{"formula": "W₃Hf₃C₅", "sg": "Cm", "case": "(001) plane strained biaxially by +0.5%", "xc": "r2SCAN+SOC", "density of states within about 0.4 eV of the Fermi level [states/eV per atom]": 0.351}
{"formula": "Fe₂PdPt", "sg": "C2/m", "xc": "EAM (force field)", "lowest optical phonon at the zone centre (negative if imaginary) [cm⁻¹]": 95.02}
{"formula": "GaAs", "xc": "PBEsol+D3", "volume [Å³/atom]": 22.9, "experiment": "volume 22.59 Å³/atom (diffraction)"}
{"formula": "VZrMg₂S₆", "sg": "R3", "xc": "GGA-PBE", "volume [Å³/atom]": 20.0}
{"formula": "MoSTe", "sg": "R3m", "case": "+1% axial strain in the [1-100] direction", "xc": "PET-OMat-S+D3(BJ) (machine-learned potential)", "energy relative to the unstrained cell [meV/atom]": 0.914, "uniaxial stress, positive in tension [GPa]": 1.720}
{"formula": "RbCs₃", "sg": "Fm-3m", "xc": "GGA-PBEsol", "volume [Å³/atom]": 101.6}
{"formula": "akimotoite (MgSiO3)", "sg": "R-3", "case": "-1% biaxial strain in the (0001) plane", "xc": "GGA-PBE", "mean electron effective mass [m_e]": 0.39}
{"formula": "In₃NP₂", "sg": "Pm", "case": "ε_biax = -2.4% in the (001) plane, all other strains zero", "xc": "GGA-PBEsol", "calculated band gap [eV]": 0.00}
{"formula": "ilmenite-type NiMnO₃", "case": "(11-20) plane strained biaxially by -1.6%", "xc": "GGA-PBEsol", "lattice constant a [Å]": 4.797, "lattice constant c [Å]": 13.13, "density [g/cm³]": 6.064, "mean distance to the nearest neighbour [Å]": 1.864, "shortest distance from Mn to its first shell of neighbours [Å]": 1.846, "longest distance from Mn to its first shell of neighbours [Å]": 1.939, "experiment": "unstrained NiMnO3 (ilmenite, R-3): a = 4.905 Å (298 K)"}
{"formula": "wurtzite AlN", "sg": "P63mc", "case": "+0.5% biaxial strain in the (10-10) plane", "xc": "MS2", "calculated smallest direct gap [eV]": 4.366, "experiment": "unstrained AlN (2H, P63mc): band gap 6.2 eV (direct)"}
{"formula": "AgGaSeS", "sg": "I212121", "case": "-3% biaxial strain in the (001) plane, other dimensions held", "xc": "DFT-LDA", "mean electron effective mass [m_e]": 0.09}
{"formula": "Al₂InScN₄", "sg": "P2/m", "xc": "WC", "calculated smallest direct gap [eV]": 1.897}
{"formula": "GaIn₄N₅", "sg": "R-3m", "xc": "WC", "remark": "doubtful: it includes the strain energy of another functional's geometry", "formation energy [eV/atom]": 0.12}
{"formula": "TiSSe", "sg": "P3m1", "case": "fixed HfSSe cell", "xc": "PBE+D3(BJ)", "mean distance to the nearest neighbour [Å]": 2.508, "mean distance from the Ti site to its 6 nearest neighbours [Å]": 2.537}
{"formula": "CrTiN2", "sg": "P4/mmm", "xc": "GGA-PBEsol", "density of states within about 0.2 eV of the Fermi level [states/eV per atom]": 0.394, "mean Fermi velocity [10⁵ m/s]": 4.922, "spin polarisation near the Fermi level [%]": 3.06, "largest spin moment on one atom [μB]": 2.288}
{"formula": "Ta₃Sr₂BaO₉", "sg": "P4/mmm", "xc": "MACE-MPA-0 (machine-learned potential)", "remark": "without LO-TO splitting", "highest zone-center phonon frequency [cm-1]": 573}
{"formula": "β-Ge₃N₄", "sg": "P6₃/m", "xc": "GGA-PBEsol", "volume [Å³/atom]": 12.4}
{"formula": "Ge₃SSeTe", "sg": "Imm2", "xc": "GGA-PBEsol", "formation energy [eV/atom]": -0.18}
{"formula": "GeSnO₄", "sg": "F-43m", "xc": "GGA-PBE", "bulk modulus [GPa]": 89}
{"formula": "MgO", "case": "ε_biax = +3% in the (111) plane, all other strains zero", "xc": "r²SCAN", "energy relative to the unstrained cell [meV/atom]": 21.34, "mean in-plane stress, positive in tension [GPa]": 11.51}
{"formula": "Mn₂AsCl", "sg": "P4mm", "xc": "DFT-LDA", "remark": "not the ground state", "net magnetic moment [μB/atom]": 0.72}
{"formula": "VW₃S₇Se", "sg": "P3m1", "xc": "optB88-vdW", "density of states within about 0.4 eV of the Fermi level [states/eV per atom]": 0.156, "spin polarisation near the Fermi level [%]": -22.92, "largest spin moment on one atom [μB]": 0.776}
{"formula": "NiCo₃Ru", "sg": "R3m", "xc": "PET-OMat-S (machine-learned potential)", "formation energy [eV/atom]": 0.11}
{"formula": "Ta₅AlC₆", "sg": "P-3m1", "xc": "GGA-PBEsol", "volume [Å³/atom]": 10.8}
{"formula": "YLaO₃", "sg": "P3m1", "xc": "HSEsol", "calculated band gap [eV]": 5.50}
{"formula": "Mo₄Nb₂WNi", "sg": "P4/mmm", "case": "(001) plane strained biaxially by +0.5%", "xc": "GGA-PBE", "calculated band gap [eV]": 0.00}
{"formula": "Sn₂TiS₆", "sg": "P-3m1", "case": "(0001) plane strained biaxially by +2.4%", "xc": "HSE", "calculated band gap [eV]": 1.13}
{"formula": "EuH2", "sg": "Pnma", "case": "-1.5% biaxial strain in the (001) plane", "xc": "SCAN", "largest spin moment on one atom [μB]": 6.615}
{"formula": "MgGeN₂", "sg": "P3m1", "case": "+0.8% axial strain in the [0001] direction", "xc": "GGA-PBE", "remark": "doubtful", "shortest distance from Ge to its first shell of neighbours [Å]": 1.788, "longest distance from Ge to its first shell of neighbours [Å]": 1.788}
{"formula": "GeInGa3Te7", "sg": "P3m1", "case": "on the lattice of GeBiGa3Te7", "xc": "rev-vdW-DF2", "density of states within about 0.4 eV of the Fermi level [states/eV per atom]": 0.418}
{"formula": "Sr2ZrPbO6", "sg": "P4/mmm", "case": "on the lattice of Sr2TiPbO6", "xc": "GGA-PBE", "calculated smallest direct gap [eV]": 1.735}
{"formula": "TlAgI₂", "sg": "I4/mcm", "case": "ε_biax = +1% in the (001) plane, all other strains zero", "xc": "GGA-PBEsol", "mean distance to the nearest neighbour [Å]": 3.020, "shortest distance from I to its first shell of neighbours [Å]": 2.832, "longest distance from I to its first shell of neighbours [Å]": 2.832}